DFT results

Calculations on CsInCl2 [Cmcm] with DFT (PBEsol) yield a volume of 34.1 Å³ per atom.
With DFT (r2SCAN), we obtain for PbCdSeTe [R3m] a volume of 28.6 Å³ per atom.
Calculations on zinc-blende AlP (at 6 GPa) with DFT (PBEsol) yield a volume of 19.2 Å³ per atom.
Calculations on Al3V2As3 [R32] (spins ferromagnetic) with DFT (PBEsol) yield a volume of 15.3 Å³ per atom.
Calculations on YB₆ [Pm3̄m] with DFT (PBE) yield a volume of 9.8 Å³ per atom.
With DFT (PBEsol), we obtain for Sr2HfMnO6 [P4/mmm] (+1.5% uniaxial strain along [100]) (remark: not the ground state) a volume of 12.5 Å³ per atom.
With DFT (r2SCAN), we obtain for β-AgI [P63mc] a volume of 35.6 Å³ per atom. As measured, it has a volume of 34.03 Å³/atom (diffraction).
With DFT (PBEsol), we obtain for monoclinic WP₂ a volume of 14.5 Å³ per atom. When it is measured, the volume is 14.60 Å³/atom (diffraction).
Calculations on rutile TiO2 [P42/mnm] (+1.5% biaxial strain in the (110) plane) with vdW-DF2 yield a volume of 11.4 Å³ per atom. In experiments on unstrained TiO2 (P42/mnm), the volume is 10.39 Å³/atom (300 K, diffraction).
With DFT (PBE), we obtain for Ba₂ZrTiO₆ [P4/mmm] a volume of 14.1 Å³ per atom.
With optB88-vdW, we obtain for Sn₂PtS₄Se₂ [P3m1] a volume of 23.1 Å³ per atom.
With DFT (PBE), we obtain for SrCaH₄ [Cmc2₁] (at 2 GPa) a volume of 13.7 Å³ per atom.
With DFT (PBEsol), we obtain for CrTiCN [Cm] (+1.5% biaxial strain in the (001) plane) a volume of 9.2 Å³ per atom.
Calculations on BaAg₂SnTe₄ [Cmm2] (at 4 GPa) with PET-OMat-S (machine-learned potential) yield a volume of 30.1 Å³ per atom.
Calculations on TaNbN [P31m] with DFT (PBEsol) yield a volume of 13.1 Å³ per atom.
With DFT (PBEsol), we obtain for Zr₄WC₅ [R3̄m] (+2.4% uniaxial strain along [0001]) a volume of 12.3 Å³ per atom.
Calculations on InAl₃P₄ [R3m] (+1.5% biaxial strain in the (10-10) plane) with GFN1-xTB (tight binding) yield a volume of 23.1 Å³ per atom.
With DFT (PBEsol), we obtain for rock-salt CdTe [Fm-3m] a volume of 27.0 Å³ per atom. Experimentally, CdTe (F-43m) has a volume of 34.01 Å³/atom (diffraction).
Calculations on Cu₆InAuS₄ [R3̄] with DFT (PBE) yield a volume of 17.8 Å³ per atom.
Calculations on Li2Mn3GaO8 [R-3m] (at 4 GPa) with DFT (PBEsol) yield a volume of 9.3 Å³ per atom.
With DFT (PBE), we obtain for Al₂PAs [P3m1] a volume of 22.2 Å³ per atom.
Calculations on Co₂NiSi₆ [Immm] (at 15 GPa) with GFN1-xTB (tight binding) yield a volume of 12.8 Å³ per atom.
With DFT-LDA, we obtain for InGa3Te4 [P3m1] a volume of 29.9 Å³ per atom.
Calculations on Rb₅Mn₃O₆ [I4̄2d] with PBE+U yield a volume of 21.4 Å³ per atom.
Calculations on TiPtSe4 [P2/m] with PBE+D3(BJ) yield a volume of 20.7 Å³ per atom.
With DFT (PBEsol), we obtain for CuAlAs₂P₂ [C2] (-0.5% biaxial strain in the (001) plane) a volume of 18.4 Å³ per atom.
Calculations on tetrataenite (NiFe) (+1.5% biaxial strain in the (001) plane) with EAM (force field) yield a volume of 11.4 Å³ per atom. Experiment gives unstrained NiFe (P4/mmm) a volume of 11.49 Å³/atom (diffraction).
Calculations on tetragonal ZrO₂ (-2% biaxial strain in the (110) plane) with PET-OMAD-S (machine-learned potential) yield a volume of 10.7 Å³ per atom. When unstrained ZrO2 (P42/nmc) is measured, the volume is 11.16 Å³/atom (diffraction).
With PBE+U, we obtain for AgFeCo₄O₈ [R3m] a volume of 10.5 Å³ per atom.
With PET-OMat-S (machine-learned potential), we obtain for moganite (SiO₂) (+2% uniaxial strain along [001]) (remark: doubtful) a volume of 13.8 Å³ per atom. In the lab, unstrained SiO2 (C2/c) shows a volume of 12.67 Å³/atom (298 K, diffraction).
Calculations on Li2MnO2F [Cc] (-1% biaxial strain in the (001) plane) with DFT (PBEsol) yield a volume of 8.6 Å³ per atom.
With PBE+D3(BJ), we obtain for ZnTe [F4̄3m] (+1.6% biaxial strain in the (001) plane) a volume of 28.5 Å³ per atom. As measured, unstrained ZnTe (F-43m) has a volume of 28.08 Å³/atom (diffraction).